First-principles data

| formula | space group | system | theory | calculated band gap [eV] | expt. |
|---|---|---|---|---|---|
| Sr4Bi2O | I4/mmm | using the Ca4Bi2O cell parameters | HSEsol | 1.0 | - |
| SrGeF6 | Fm-3m | +1.2% equibiaxial strain in (111) | DD-r2SCANH+SOC | 13.4 | - |
| SrY2Al9 | R-3m | - | HSE06 | 0.0 | - |
| Sr2Ca2Bi2S | I4/mmm | ε_[001] = -3%, uniaxial | TASK | 1.7 | - |
| Al2SSe2 | Imm2 | using the Ga2SSe2 cell parameters | MN12-SX | 3.3 | - |
| Ge5C | P3m1 | - | r²SCAN | 0.0 | - |
| PtMg2 | Fm-3m | - | PBEsol | 0.0 | - |
| LaFClI | R3m | +1.5% equibiaxial strain in (0001) | TPSSh | 4.1 | - |
| ordered Sn0.5Ge0.5Se2 | C2 | ε_[100] = -3%, uniaxial | r2SCANh | 2.4 | - |
| Bi2Pd | C2/m | - | LDA | 0.0 | Bi2Pd (I4/mmm): band gap = 0 eV (a metal, no gap) |
| NaZnBi | P6_3mc | using the NaZnSb cell parameters | PBEsol | 0.0 | - |
| ordered In0.125Ga0.625Al0.25P | R3m | using the InGa5Al2As8 cell parameters | HSE06 | 1.5 | - |